{"formula": "orthorhombic SbNbO4", "sg": "Pnna", "xc": "MACE-MPA-0 (machine-learned potential)", "average volume per atom [A^3/atom]": 14.6, "lab value": "SbNbO4 (Pna21): volume 13.47 Å³/atom (diffraction)"}
{"formula": "TiHfCN", "sg": "R3m", "xc": "MS2", "remark": "doubtful: it includes the strain energy of another functional's geometry", "formation energy from the elements [eV per atom]": -1.42}
{"formula": "monoclinic In4Ag3Sb", "sg": "Pm", "xc": "PET-OMat-S (machine-learned potential)", "remark": "without LO-TO splitting", "highest Γ-point phonon frequency [cm-1]": 141}
{"formula": "Ba2FeI6", "sg": "Fm-3m", "xc": "SevenNet-l3i5 (machine-learned potential)", "wavenumber of the lowest-lying optical phonon at the Brillouin zone centre (negative if imaginary) [cm-1]": -40.47}
{"formula": "TiNbGe2", "sg": "Cmmm", "xc": "DFT (PBEsol)", "a-axis lattice constant [angstrom]": 3.601, "b lattice parameter [angstrom]": 4.696, "unit cell dimension c [angstrom]": 7.588, "ρ [g/cm^3]": 7.402, "average distance from each atom to its closest neighbor [angstrom]": 2.596, "shortest Ti–neighbor distance in the first coordination shell [angstrom]": 2.577}
{"formula": "trigonal Nb3WSe7Te", "sg": "P3m1", "case": "+1.5% biaxial strain in the (0001) plane", "xc": "GFN1-xTB (tight binding)", "near-Fermi-level density of states (DOS, window half-width ≈ 0.4 eV) [states/eV per atom]": 0.839, "strain energy [meV per atom]": 2.715, "direction-averaged in-plane stress σip (positive for tension) [GPa]": 1.434}
{"formula": "cubic ScNi", "sg": "Pm-3m", "xc": "MS2", "remark": "doubtful: the k-mesh, or the interpolation on it, may be too coarse", "near-Fermi-level density of states (DOS, window half-width ≈ 0.2 eV) [states/eV per atom]": 0.644}
{"formula": "tetragonal Al2TiLaO6", "sg": "I-42m", "case": "at 1.5 GPa", "xc": "r2SCAN meta-GGA", "average volume per atom [A^3/atom]": 10.0}
{"formula": "orthorhombic ordered Ta0.5Nb0.5Si", "sg": "Immm", "xc": "PET-OMat-S (machine-learned potential)", "formation energy from the elements [eV per atom]": -0.26}
{"formula": "cubic ordered Sn0.75Si0.25C", "sg": "P-43m", "xc": "HSE06@PBE", "calculated E_gap [eV]": 2.40}
{"formula": "pilsenite (Bi4Te3)", "xc": "DFT-LDA", "remark": "doubtful: so small a gap may close between the k-points", "calculated E_gap [eV]": 0.02}
{"formula": "Mg3Sb2", "sg": "P-3m1", "case": "on the lattice of Mg3Bi2", "xc": "BLYP+D3(BJ)", "G_VRH [GPa]": 14.30, "isotropic Young's modulus in the Voigt–Reuss–Hill (VRH) scheme [GPa]": 37.66, "elastic tensor component C11 [GPa]": 66.70, "elastic tensor component C12 [GPa]": 29.83, "elastic tensor component C13 [GPa]": 11.38, "elastic tensor component C33 [GPa]": 70.40, "lab value": "unstrained Mg3Sb2 (P-3m1): shear modulus 15.7 GPa (resonant ultrasound spectroscopy), Young's modulus 41 GPa (approximate value)"}
{"formula": "Co2PdPtCu4", "sg": "P4mm", "xc": "SevenNet-0 (machine-learned potential)", "elastic tensor component C44 [GPa]": 59.33, "Voigt-Reuss-Hill Poisson ratio ν_VRH": 0.364, "isotropic aggregate VP [km s⁻¹]": 4.361, "vt (polycrystal) [km s⁻¹]": 2.019, "θD^el [K]": 291.1}
{"formula": "orthorhombic PtTiSi", "sg": "Pnma", "case": "+2% biaxial strain in the (010) plane", "xc": "PET-MAD-S 1.6 (machine-learned potential)", "strain energy [meV per atom]": 9.452, "direction-averaged in-plane stress σip (positive for tension) [GPa]": 4.858}
{"formula": "Zr3Ag", "sg": "Pm-3m", "case": "-1.5% biaxial strain in the (001) plane", "xc": "AM05", "remark": "without LO-TO splitting", "highest Γ-point phonon frequency [cm-1]": 204}
{"formula": "tetragonal Ru2LaKO6", "sg": "I-42m", "case": "+0.75% biaxial strain in the (001) plane", "xc": "DFT (PBEsol)", "near-Fermi-level density of states (DOS, window half-width ≈ 0.2 eV) [states/eV per atom]": 0.775, "spin polarization near EF [%]": -15.66, "largest atomic spin magnetic moment [μB]": 0.474}